| compound | space group | case | method | remark | theoretical energy gap [eV] | experimental value |
|---|---|---|---|---|---|---|
| ZrSiC2 | P63mc, hexagonal | -1.2% biaxial strain in the (0001) plane | DFT-PBE | - | 0.80 | - |
| scandium orthoaluminate | R3c, rhombohedral | - | mBJ | - | 5.91 | - |
| 3C-SiC | F-43m | - | GW (G0W0 from LDA) | - | 2.30 | band gap 2.3 eV (3C, indirect) |
| MgCdSn2O6 | R3, rhombohedral | at 16 GPa | DFT-PBEsol | - | 1.96 | - |
| SrVO3 | Pm-3m, cubic | on the lattice of SrMoO3 | hybrid DFT (HSE06) | - | 0.00 | - |
| rhombohedral elemental antimony | - | +1.5% biaxial strain in the (0001) plane | DFT-PBEsol | - | 0.00 | unstrained Sb (amorphous): band gap 0.1 eV |
| Pb2ScVO6 | Amm2, orthorhombic | on the lattice of Pb2ScNbO6 | HSEsol | - | 3.20 | - |
| cubic zirconium oxide | - | - | GW (G0W0 from PBEsol) | - | 4.77 | band gap 5.8 eV (cubic fluorite, indirect) |
| LaBiGa2O6 | P4/mmm, tetragonal | at 9 GPa | HSE06@PBE | - | 4.15 | - |
| copper thiogallate | Fdd2, orthorhombic | - | HSEsol | - | 2.10 | CuGaS2 (I-42d): band gap 2.5 eV (10 K, free-exciton photoluminescence) |
| W2S3Te | Imm2, orthorhombic | +1.6% biaxial strain in the (010) plane, other dimensions held | PBE+D3(BJ) | - | 0.36 | - |
| Sn5C | P3m1 | - | DFT-PBE | - | 0.00 | - |
| Al2GaP2As | P3m1 | +2% uniaxial strain along [11-20], other dimensions held | HSE06@PBE | - | 1.82 | - |
| SrZn2Ge2 | I4/mmm, tetragonal | +1% uniaxial strain along [100] | DFT-PBEsol | - | 0.00 | unstrained SrZn2Ge2 (I4/mmm): band gap 0 eV (metallic, no gap) |
| gallium mononitride | - | +2% biaxial strain in the (0001) plane | GW (G0W0 from PBE) | - | 2.80 | unstrained GaN (wurtzite, P63mc): band gap 3.5 eV |
| Ge5HfN8 | R-3m, rhombohedral | - | WC | - | 0.85 | - |
| HfZrSnO6 | P3m1, trigonal | - | WC | - | 2.36 | - |
| YLuSi2O7 | C2, monoclinic | - | HSEsol | - | 6.33 | - |
| SnGeO2 | P4/nmm, tetragonal | -3% biaxial strain in the (001) plane | SCAN | - | 0.39 | - |
| alpha-lithium metaaluminate | - | +1% biaxial strain in the (0001) plane | WC | - | 6.09 | - |
| Bi2FeAlO6 | R3 | - | DFT-PBEsol | not the ground state | 0.77 | - |
| rutile germanium oxide | - | +1.5% biaxial strain in the (001) plane | DFT-PBE | - | 1.11 | unstrained GeO2 (rutile, P42/mnm): optical gap 5.35 eV (direct-allowed transition) |
| K4PbO4 | P-1, triclinic | at 1 GPa | DFT (r2SCAN) | - | 2.24 | - |
| In2AlBN4 | Pm | - | DFT-PBEsol | - | 0.67 | - |